Calculated properties

| formula | space group | case | theory | remark | theoretical band gap [eV] | expt. |
|---|---|---|---|---|---|---|
| zinc-blende Sn₀.₅Si₀.₅ | - | - | GW (G0W0@PBE) | - | 0.91 | - |
| AlCuAsCl | R3m | -1.2% (0001) biaxial strain | PBEsol+U | - | 1.31 | - |
| HfMoO5 | Pm | - | GW (G0W0@PBE) | - | 1.83 | - |
| ZrCd₃ intermetallic | I4/mmm | - | GGA-PBEsol | - | 0.00 | - |
| ordered Ta₀.₅Nb₀.₅Co₃ | P4/mmm | -1% axial strain in the [100] direction | GGA-PBEsol | - | 0.00 | - |
| PbSi₇C₈ | P3m1 | - | GGA-PBE | doubtful: the gap is so narrow that the bands may be crossed or inverted | 0.08 | - |
| ordered Cd₀.₂₅Zn₀.₇₅S₀.₇₅Se₀.₂₅ | Pm | +1.5% biaxial strain parallel to (001), zero out-of-plane strain | HSE06@PBE | - | 2.59 | - |
| ordered W₀.₅Mo₀.₅S₀.₇₅Se₁.₂₅ | Pm | +2.4% (001) biaxial strain | HSE06@PBE | - | 1.09 | - |
| Ga8Te2Se3S3 | P3m1 | - | HSEsol | - | 1.24 | - |
| ordered Sn₀.₅Si₀.₅O₂ | P2 | - | BLYP | - | 2.13 | - |
| ordered ZnTe₀.₅Se₀.₅ | P4̄m2 | +1% (100) biaxial strain | RPBE | - | 0.85 | unstrained ZnTe0.5Se0.5 (alloy, F-43m): band gap = 2.12 eV |
| tin sulfide (SnS₂) | - | free-standing 2D crystal | HSE03 | - | 2.20 | - |
| ErCuSn intermetallic | F4̄3m | constrained to the ErAuSn lattice | WC | - | 0.00 | - |
| ordered Sn₀.₇₅Ge₀.₂₅O₂ | C2/m | -4.5% axial strain in the [100] direction | HSE06@PBE | - | 2.37 | - |
| 10H-SiC | P3m1 | - | TPSS | - | 2.13 | SiC (2H, P63mc): band gap = 3.33 eV (indirect) |
| ordered In₁.₅Al₀.₅O₃ | R3 | +2% (101̄0) biaxial strain | HSE06@PBE | - | 3.33 | - |
| W₂CoPt intermetallic | Pmm2 | at 8 gigapascals | WC | - | 0.00 | - |
| MoO₃-II | P2₁/m | +1% axial strain in the [010] direction | PBE+D2 | - | 1.68 | unstrained MoO3 (orthorhombic layered, Pnma): band gap = 3.0 eV |
| ordered Sr₀.₅Ca₀.₅TiO₃ | Cmmm | -1% (001) biaxial strain | RPBE+U | - | 2.36 | - |
| calcium zinc oxide (Ca₅ZnO₆) | P6̄m2 | +3% biaxial strain parallel to (0001), zero out-of-plane strain | r2SCAN meta-GGA | - | 2.56 | - |
| lithium indium selenide (LiInSe₂) | P3m1 | - | DFT-LDA | doubtful: the gap is so narrow that the bands may be crossed or inverted | 0.10 | LiInSe2 (orthorhombic, Pna21): band gap = 2.86 eV (direct) |
| tungsten molybdenum silicide (W₂MoSi₆) | C222 | +1.5% axial strain in the [100] direction | GGA-PBEsol | - | 0.00 | - |
| MoSb2 | Pnnm | -0.8% biaxial strain in the (001) plane | GGA-PBEsol | - | 0.00 | - |
| ordered HfSn₀.₅Si₀.₅O₄ | I4̄m2 | -1.5% (001) biaxial strain | HSE06@PBE | - | 5.13 | - |